Simulation summary

In2SbAs (P-4m2) | TASK | theoretical electronic band gap: 0.33 eV [measured: InAs0.50Sb0.50 (alloy, zinc blende, F-43m): band gap = 0.11 eV (film, 5 K, magneto-infrared transmission)]